Computed values

[PBEsol] hexagonal ZnS, started as wurtzite: volume per atom = 19.2 Å^3/atom; vs experimental value: volume 19.81 Å³/atom (diffraction)